DFT results

Task: estimate the AK13 result for ZrP2O6F2 (P-3m1).
Answer: orientationally averaged electronic relative permittivity εr,∞ 2.610, n∞ (orientational average) 1.615 and optical anisotropy Δn (ne − no) -0.156

Q: What does DFT-HSE06 give for Nb2C (P-3m1) (-3.6% uniaxial strain along [0001])?
A: The lowest q = 0 optical phonon frequency ν_opt (minus sign if imaginary) is 169.7 cm⁻¹.

Q: What does HISS give for CaScPt2Zn (I-4m2)?
A: The electronic density of states near the Fermi level (within about 0.2 eV) is 0.397 states/eV per atom.

Q: What does HSE06+D3(BJ) give for Tilden's reagent (P21/c) (at 6 GPa) (remark: doubtful: it relaxed to a cell whose proportions differ from the given one's by over 8%)?
A: The calculated Eg^dir is 3.060 eV.

Q: What does mBEEF give for MgYIr4 (F-43m)?
A: The electronic density of states near the Fermi level (within about 0.2 eV) is 0.872 states/eV per atom.

Task: estimate the DFT-r2SCAN result for Hf2SiN (Immm) (remark: without LO-TO splitting).
Answer: top zone-centre optical mode 674 cm⁻¹

Task: estimate the SCAN+rVV10 result for Mg2PtAg intermetallic (P4/mmm).
Answer: V/N 16.1 A^3/atom

Task: estimate the LAK result for HfRuCoAl intermetallic (F-43m).
Answer: V/N 14.7 A^3/atom

Q: What does DFT-HSE06 give for ZrIrRhIn intermetallic (I-4m2)?
A: The calculated E_gap is 0.00 eV.

Q: What does rVV10 give for Te2Se (P63mc) (+1% uniaxial strain along [1-100])?
A: The strain energy per atom is 0.424 meV atom⁻¹ and the σ (uniaxial, tension positive) is 0.430 GPa.

Task: estimate the DFT-PBEsol result for Sr2IrGa (R3m).
Answer: compression modulus 28 GPa

Q: What does DFT (LDA) give for Pt5AlSi (platinum aluminum silicide) (P4/mmm)?
A: The formation energy from the elements is -0.71 eV per atom.

Q: What does PBE0 give for cadmium monoxide (R3m)?
A: The V/N is 16.3 A^3/atom.
As measured, CdO (Fm-3m) has a volume of 12.94 Å³/atom (diffraction).

Q: What does DFT (LDA) give for ordered HfS1.5Se0.5 (Pm)?
A: The V/N is 21.6 A^3/atom.

Q: What does DFT-HSE06 give for Na3IF2 (P-3m1)?
A: The formation energy from the elements is -2.17 eV per atom.

Q: What does DFT-r2SCAN give for YTi3 intermetallic (P63/mmc)?
A: The ρ is 4.651 g/cc, the avg. NN distance rNN is 2.940 angstrom, the a-axis lattice constant is 6.323 angstrom, the lattice parameter c is 4.795 angstrom and the average nearest-neighbor distance at the 12-coordinate Ti site is 3.073 angstrom.

Q: What does GFN1-xTB (tight binding) give for Al4P3As (Amm2)?
A: The isotropic shear modulus μ (Hill approximation) is 35.64 GPa, the Young's modulus E in the Hill approximation is 91.39 GPa, the Hill-averaged Poisson ratio is 0.282, the HV (empirical estimate) is 5.382 GPa, the polycrystalline longitudinal sound velocity is 6.628 km/s and the aggregate shear-wave velocity VS is 3.652 km/s.

Q: What does HSE06+D3(BJ) give for Bi3S3O2 (I4/mmm) (-3% uniaxial strain along [100])?
A: The V/N is 19.6 A^3/atom.
Experimentally, unstrained Bi3S3O2 (I4/mmm) has a volume of 20.31 Å³/atom (diffraction).

Q: What does DFT (LDA) give for CsAgF2 (cesium silver fluoride) (R-3m)?
A: The V/N is 26.2 A^3/atom.

Q: What does GAM give for LaTiNi2 intermetallic (Amm2)?
A: The formation energy from the elements is 0.02 eV per atom.

Q: What does DFT-HSE06 give for Ag2Ga2STe3 (C2) (at 1.5 GPa)?
A: The a-axis lattice constant is 12.92 angstrom, the b is 6.248 angstrom, the lattice parameter c is 6.104 angstrom, the ρ is 5.804 g/cc and the avg. NN distance rNN is 2.480 angstrom.

Task: estimate the DFT-HSE06 result for Au3AsTe4 (I-42m) (+0.75% biaxial strain in the (001) plane).
Answer: V/N 30.6 A^3/atom

Task: estimate the DFT-PBEsol result for Sr2HfS4 (strontium hafnium sulfide) (I4/mmm).
Answer: harmonic mean of the directional hole effective masses 0.753 mₑ, isotropic shear modulus μ (Hill approximation) 31.96 GPa, Young's modulus E in the Hill approximation 82.56 GPa, C11 141.0 GPa and C12 23.08 GPa

Task: estimate the PET-MAD-S 1.6 (machine-learned potential) result for PbSnSeTe (R3m).
Answer: formation energy from the elements -0.47 eV per atom